Computed values

Crystal  Space group  Case  Functional  Volume [Å³ per atom]  measured
AcCo2Al9  P6/mmm  -  r²SCAN  17.4  -
RbNbO3 (rubidium niobate)  P4mm  -  r2SCAN+rVV10  13.6  RbNbO3 (P-1): volume = 17.24 Å³/atom (diffraction)
RbMgAs  P4/nmm  -  r²SCAN  28.7  -
BaAl2Si4S12  P4/mcc  -  r2SCAN+rVV10  26.3  -
Yb2AlTaO6  P21/c  -  r²SCAN  11.1  -
SrBe2P2  P-3m1  -  r2SCAN+rVV10  17.3  -
Ta4BeSi3As4  P-4m2  -  r²SCAN  15.8  -
Hf3Si2  P4/mbm  -  r²SCAN  17.9  -
Zn7Al2Ge7As16  P-4  non-spin-polarized  HSE  22.8  -
Li4CdTe3  C2221  -  r2SCAN+rVV10  25.9  -
Ba2ZnO3  Imm2  -  r²SCAN  17.7  Ba2ZnO3 (C2/c): volume = 17.36 Å³/atom (diffraction)
Ta3MoS8  Ama2  -  r2SCAN+rVV10  19.4  -